Computed values

hexaiodobenzene (C6I6) | r²SCAN+D3(BJ) | volume: 25.4 Å³ per atom [experiment: volume 25.07 Å³/atom (100 K, diffraction)]
MoPt3Cu2 [P4/mmm], +0.5% biaxial strain in the (001) plane | DFT-PBEsol | volume: 13.8 Å³ per atom
scandium gallium oxide (ScGaO3) [C2/c] | DFT-r2SCAN | volume: 11.9 Å³ per atom
AgAuZnGeTe4 [I-4] | DFT-PBEsol | density of states within about 0.2 eV of the Fermi level: 0.166 states/eV per atom
C7H7N5O2S [P-1], external pressure of 1.5 GPa | r²SCAN+D3(BJ) (remark: without LO-TO splitting) | top optical phonon: 3592 cm⁻¹
Mo-Co-Al compound Mo2Co3Al [P4/mmm] | DFT-PBEsol | energy of formation: -0.21 eV per atom
BaMgAg2V2O8 [P-3], under uniaxial strain of +0.8% in the [0001] direction | HSE06+BSE | binding energy of the lowest direct exciton: 1.027 eV | energy of the lowest bright exciton: 3.725 eV | refractive index at 589 nm with excitons: 2.170
thallium strontium fluoride (TlSrF3) [Pm-3m] | DFT-r2SCAN | onset of strong absorption (10 per μm): 5.162 eV | reflectance at 589 nm: 6.386 % | refractive index at 589 nm: 1.676 | extinction coefficient at 589 nm: 0.000 | refractive index at 193 nm: 1.902 | extinction coefficient at 193 nm: 0.949